DFT results

Cu2Al2S2TeSe (P1) was studied in r²SCAN, where its low-frequency dielectric constant equals 9.0.
Within GGA-PBEsol, Na2LaSbTe4 (P2/m) (remark: doubtful) is found to have a low-frequency dielectric constant of 37.8.
Within GGA-PBEsol, gallium mononitride (GaN) is found to have a low-frequency dielectric constant of 10.4. In the lab, GaN (P63mc) shows a static permittivity of 9 (hexagonal, 298 K).
NaCaAlH6 (F-43m) (using the NaSrAlH6 cell parameters) was studied in GGA-PBEsol, where its low-frequency dielectric constant equals 34.0.
Within GGA-PBEsol, scheelite-type yttrium vanadate (biaxial ε∥ = -3%, (100) plane) is found to have a low-frequency dielectric constant of 16.9. Measurements on unstrained YVO4 (I41/amd) find a static permittivity of 11.03 (polycrystal, microwave TE01δ resonator).
Within r²SCAN+D3(BJ)-ATM, CaO2 (Pna21) is found to have a low-frequency dielectric constant of 8.6.
Within GGA-PBEsol, CaZnHf2O6 (Imm2) is found to have a low-frequency dielectric constant of 32.4.
Within r²SCAN+D3(BJ), beryllium telluride (BeTe) (F-43m) is found to have a low-frequency dielectric constant of 8.1.
bismuth orthotantalate (BiTaO4) (I4_1/a) was studied in r²SCAN, where its low-frequency dielectric constant equals 37.9. Experiment gives BiTaO4 (phase not stated) a static permittivity of 43.5 (ceramic, microwave frequency).
Na2MgSiTe4 (I-4) was studied in GGA-PBEsol, where its low-frequency dielectric constant equals 13.6.
Within GGA-PBEsol, Sr2OTe (P4/nmm) is found to have a low-frequency dielectric constant of 13.7.
Within GGA-PBEsol, Ga5InN6 (P3m1) (remark: doubtful) is found to have a low-frequency dielectric constant of 11.6.
LiYOSe (R3m) was studied in r²SCAN+D3(BJ), where its low-frequency dielectric constant equals 13.7.
silver tetracyanoborate (AgBC4N4) (P-43m) was studied in GGA-PBEsol, where its low-frequency dielectric constant equals 3.0.
scheelite-type CaMoO4 (I41/a) was studied in GGA-PBEsol, where its low-frequency dielectric constant equals 12.0. As measured, it has a static permittivity of 9.5 (scheelite, ceramic, microwave, 2% Mo excess, sintered at 1000 C).
Within GGA-PBEsol, LiGaSTe (Cc) is found to have a low-frequency dielectric constant of 9.6.
Within GGA-PBEsol, Sc3In2GaN6 (P3m1) (+1.12% shear deformation between [1-100] and [0001]) (remark: doubtful) is found to have a low-frequency dielectric constant of 13.3.
Within GGA-PBEsol, antimonic oxide (Sb2O5) (Fdd2) (biaxial ε∥ = -1%, (001) plane) is found to have a low-frequency dielectric constant of 10.0. Measurements on Sb2O5 (phase not stated) find a static permittivity of 20 (anodic passive film on the metal).
LiC2S2 (C2/m) was studied in GGA-PBEsol (remark: doubtful), where its low-frequency dielectric constant equals 9.8.
Within GGA-PBEsol, LaY5Sc2O12 (P1) is found to have a low-frequency dielectric constant of 14.6.
Within GGA-PBEsol, Bi2In2SO5 (P1) is found to have a low-frequency dielectric constant of 28.6.
RhAsSe (P2_13) (under 10 GPa pressure) was studied in GGA-PBEsol, where its low-frequency dielectric constant equals 24.7.
tetragonal calcium wolframate was studied in r²SCAN, where its low-frequency dielectric constant equals 10.3. Measurements on it find a static permittivity of 10 (ceramic, microwave frequency).
SrHfF6 (Fm-3m) was studied in r²SCAN, where its low-frequency dielectric constant equals 4.9.
LiLaYC3O9F (P3m1) was studied in GGA-PBEsol, where its low-frequency dielectric constant equals 16.3.
Within r²SCAN, Ba2LuPO6 (Fm-3m) (+1.6% biaxial strain in the (001) plane, other dimensions held) is found to have a low-frequency dielectric constant of 25.6.
Within r²SCAN+D3(BJ)-ATM, Rb2KTcO4 (I-4) (under 10 GPa pressure) is found to have a low-frequency dielectric constant of 6.3.
ilmenite-type cadmium metastannate (under uniaxial strain of +1.5% in the [11-20] direction, other dimensions fixed) was studied in GGA-PBEsol (remark: doubtful), where its low-frequency dielectric constant equals 13.4.
Within GGA-PBEsol, InAlS2 (Pnma) (remark: doubtful) is found to have a low-frequency dielectric constant of 21.7.
dilithium peroxide (LiO) (P-6m2) was studied in r²SCAN, where its low-frequency dielectric constant equals 9.4.
BaInO6I (P312) was studied in GGA-PBEsol, where its low-frequency dielectric constant equals 10.3.
Within GGA-PBEsol, BaCdS2 (R-3m) is found to have a low-frequency dielectric constant of 6.7.